DFT results

formula, symmetry, method, remark, result, experiment
ScYN2, C2, DFT (PBE), -, polycrystalline shear modulus in the Voigt-Reuss-Hill approximation 129.3 GPa; Hill-averaged Young's modulus 310.9 GPa, -
rutile GeO2, P4_2/mnm, DFT (PBE), doubtful, polycrystalline shear modulus in the Voigt-Reuss-Hill approximation 122.2 GPa; Hill-averaged Young's modulus 305.0 GPa; c11 256.2 GPa; c12 139.9 GPa; c13 151.6 GPa, "shear modulus = 150 GPa (tetragonal), Young's modulus = 378 GPa (tetragonal), C11 = 337.2 GPa (rutile structure, 298 K), C12 = 188.2 GPa (rutile structure, 298 K), C13 = 187.4 GPa (rutile structure, 298 K)"
Sc3AlN4, R-3m, r2SCAN meta-GGA, -, polycrystalline shear modulus in the Voigt-Reuss-Hill approximation 159.0 GPa; Hill-averaged Young's modulus 385.8 GPa; c11 450.1 GPa; c12 125.8 GPa; c13 93.15 GPa, -
Cs2TlNiF6, Fm-3m, PET-OMat-S (machine-learned potential), -, polycrystalline shear modulus in the Voigt-Reuss-Hill approximation 22.69 GPa; Hill-averaged Young's modulus 58.75 GPa; c11 86.44 GPa; c12 28.29 GPa; c44 19.20 GPa; ν (Hill average) 0.295, -
rock-salt CdS, -, DFT (PBEsol), -, polycrystalline shear modulus in the Voigt-Reuss-Hill approximation 38.46 GPa; Hill-averaged Young's modulus 100.3 GPa; c11 145.7 GPa; c12 55.23 GPa; c44 34.51 GPa; ν (Hill average) 0.304, "CdS (P63mc): Poisson's ratio = 0.38; CdS (hexagonal, P63mc): shear modulus = 15 GPa (polycrystal, 293 K), Young's modulus = 42 GPa (293 K, polycrystal average from single-crystal data)"
CuAlO2, R3m, MACE-MPA-0 (machine-learned potential), -, polycrystalline shear modulus in the Voigt-Reuss-Hill approximation 32.78 GPa; Hill-averaged Young's modulus 89.57 GPa; c11 202.6 GPa; c12 109.7 GPa; c13 80.66 GPa; c33 116.3 GPa, -
Mg3Zn2Cd3Te8, Pm, PET-OMat-S (machine-learned potential), -, polycrystalline shear modulus in the Voigt-Reuss-Hill approximation 13.98 GPa; Hill-averaged Young's modulus 37.09 GPa; ν (Hill average) 0.326; longitudinal acoustic velocity (polycrystalline average) 3.368 km/s; shear sound speed (polycrystalline) 1.710 km/s; θ_D from elastic constants 176.3 K, -
cubic CsPbBr3, -, DFT-LDA, -, polycrystalline shear modulus in the Voigt-Reuss-Hill approximation 9.99 GPa; Hill-averaged Young's modulus 26.48 GPa; c11 61.36 GPa; c12 7.18 GPa; c44 4.34 GPa, "C44 = 2.45 GPa (at 420 K, by inelastic neutron scattering, on a single crystal); CsPbBr3 (Pnma): Young's modulus = 15.8 GPa"
Ca2Cl3Br, P-6m2, DFT (PBE), -, polycrystalline shear modulus in the Voigt-Reuss-Hill approximation 7.02 GPa; Hill-averaged Young's modulus 19.21 GPa; c11 29.59 GPa; c12 26.04 GPa; c13 3.33 GPa, -
Nb2SiAs, P6_3/mmc, MACE-MPA-0 (machine-learned potential), -, polycrystalline shear modulus in the Voigt-Reuss-Hill approximation 78.13 GPa; Hill-averaged Young's modulus 200.1 GPa; c11 215.0 GPa; c12 89.74 GPa; c13 134.7 GPa; c33 234.9 GPa, -
GaAlNP, P3m1, PET-OMat-S (machine-learned potential), -, polycrystalline shear modulus in the Voigt-Reuss-Hill approximation 60.14 GPa; Hill-averaged Young's modulus 152.8 GPa; c11 190.6 GPa; c12 65.75 GPa; c13 64.60 GPa; c33 229.5 GPa, -
Sr2BN2Cl, R-3m, DFT (PBEsol), -, polycrystalline shear modulus in the Voigt-Reuss-Hill approximation 17.36 GPa; Hill-averaged Young's modulus 46.81 GPa; c11 86.59 GPa; c12 41.32 GPa; c13 33.09 GPa, -